Calculated properties

RbNiInBr$_6$ (P312, trigonal)
functional: r2SCAN+U+rVV10
electron mass (in the ab plane): 21 m_e
electron mass (along c): 16 m_e

Na$_2$MgSn (P6$_3$/mmc, hexagonal)
functional: r²SCAN
volume: 27.6 Å³ per atom
expt.: volume 27.85 Å³/atom (293 K, diffraction)

Cd$_3$Tl$_2$Sb$_3$ (C2/m, monoclinic)
functional: r2SCAN+rVV10
electron density of states mass: 0.25 m_e
effective density of conduction states at 300 K: 3.1e+18 per cm³
distance to the next conduction band: 0.33 eV
hole mass: 0.34 m_e
hole density of states mass: 1.1 m_e
effective density of valence states at 300 K: 2.7e+19 per cm³

CdSe$_2$O$_5$ (C2/c, monoclinic)
functional: r²SCAN
electrons per atom (filled shells, Cd 4d): 9.9
band centre from the valence band top (filled shells, Cd 4d): -6.12 eV
electrons per atom (filled shells, Se 4p): 2.1
band centre from the valence band top (filled shells, Se 4p): -4.76 eV
electrons per atom (filled shells, O 2p): 4.9
band centre from the valence band top (filled shells, O 2p): -2.70 eV